| Formula | Symmetry | Case | measured | Functional | Remark | Volume [A^3/atom] |
|---|---|---|---|---|---|---|
| Ta2S5 | #65 | - | - | SevenNet-0 (machine-learned potential) | - | 24.9 |
| caesium bismuthide (Cs3Bi) | #225 | - | - | PBE+D3(BJ) | - | 49.7 |
| YI | P-3m1 | - | - | r2SCAN+D3(BJ) | - | 35.5 |
| γ-nickel | - | - | volume 10.94 Å³/atom (diffraction) | optB86b-vdW | - | 10.6 |
| TaTiSi4 | #22 | - | - | PET-MAD-S 1.6 (machine-learned potential) | - | 14.1 |
| ordered Zn0.5Hg0.5Se0.5Te0.5 | #160 | - | - | PBEsol | - | 28.3 |
| sodium niobium oxide (NaNbO3) | #38 | - | NaNbO3 (Pbcm): volume 11.88 Å³/atom (diffraction) | PBE | - | 12.7 |
| ferrous selenide (FeSe) | #194 | - | volume 17.06 Å³/atom (diffraction) | PBEsol | - | 14.8 |
| HfTaN2 | P-6m2 | at 6 GPa | - | SevenNet-0 (machine-learned potential) | - | 10.9 |
| Ta2N | P-3m1 | -3.6% uniaxial strain along [0001] | - | SevenNet-l3i5 (machine-learned potential) | - | 13.4 |
| TaBiCa2O6 | #123 | - | - | PBE | - | 15.2 |
| Ti2Ni | #225 | - | Ti2Ni (Fd-3m): volume 14.94 Å³/atom (diffraction) | vdW-DF-C09 | - | 16.0 |
| NiPt2Fe | #123 | - | - | r2SCAN | not the ground state | 13.5 |
| NiCu2F4 | #74 | - | - | PBE+U | - | 12.8 |
| Ag3V6O13 | #12 | - | - | PBE+U | - | 12.1 |
| AgMg2Li | #225 | - | - | MACE-MPA-0 (machine-learned potential) | - | 18.6 |
| ordered AlAs0.5Sb0.5 | #156 | - | - | revPBE | - | 27.2 |
| 2H-WSe2 | P63/mmc | at 0.5 GPa | WSe2 (P63/mmc) at ambient pressure: volume 20.26 Å³/atom (diffraction) | PBE+D3(BJ) | - | 19.7 |
| aluminium antimonide (AlSb) | #216 | +1.5% biaxial strain parallel to (001) | unstrained AlSb (F-43m): volume 28.86 Å³/atom (diffraction) | LDA | - | 29.2 |
| V2Se5 | #139 | pressurized to 6 GPa | - | revPBE | - | 30.4 |
| Ga2MgSiO6 | #187 | pressurized to 1.5 GPa | - | PBEsol | - | 9.9 |
| PtNbS4 | #10 | - | - | LDA | - | 18.2 |
| Au6GaAlH12 | R-3m | - | - | rev-vdW-DF2 | - | 14.1 |
| potassium magnesium trifluoride fluoroperovskite | - | +1% biaxial strain parallel to (110) | unstrained KMgF3 (Pm-3m): volume 12.67 Å³/atom (diffraction) | PBE | - | 13.4 |
| Mo5TaN6 | #12 | - | - | PET-MAD-S 1.6 (machine-learned potential) | - | 10.1 |
| zinc germanium dinitride (ZnGeN2) | #156 | - | ZnGeN2 (Pna21): volume 11.40 Å³/atom (diffraction) | PBE | - | 12.0 |
| VTaC2 | #187 | +1% [0001] uniaxial strain | - | PET-OMat-S (machine-learned potential) | - | 10.1 |
| Al4P2AsN | Pmm2 | at 1.5 GPa | - | LDA | - | 17.2 |
| α-gallium(III) nitride | - | - | volume 11.52 Å³/atom (diffraction) | PET-OMAD-S+D3(BJ) (machine-learned potential) | - | 11.2 |
| In4TeSe2S | P3m1 | P3m1 order with 25% unlike pairs | - | PBE+D4 | - | 30.0 |
| SnSi5C3Ge3 | P3m1 | - | - | GFN1-xTB (tight binding) | - | 17.2 |
| Li2CSe3 | P63/mcm | - | - | PBEsol | - | 18.1 |